First-principles data

zircon-type hafnium(IV) silicate, v_O-mediated Cl_O diffusion, charge state +3 | DFT-r2SCAN | 3D migration barrier: 3.32 eV | highest saddle-point energy for solute jumps: 3.21 eV
DyB2C2(101) surface (P4/mbm), outermost layer BC, subsurface BC | DFT-r2SCAN | work function: 4.04 eV
cubic Y2O3 (Ia-3), Ge on Y's site next to a vacancy of Y | DFT-r2SCAN | metastable transition level ε(2-/1-) measured from the VBM: 0.80 eV | metastable transition level ε(3-/2-) measured from the VBM: 4.01 eV
δ-strontium metasilicate | DFT-r2SCAN | average volume per atom: 14.2 Å³/atom; vs experimental value: SrSiO3 (C2/c): volume = 14.92 Å³/atom (293 K, diffraction)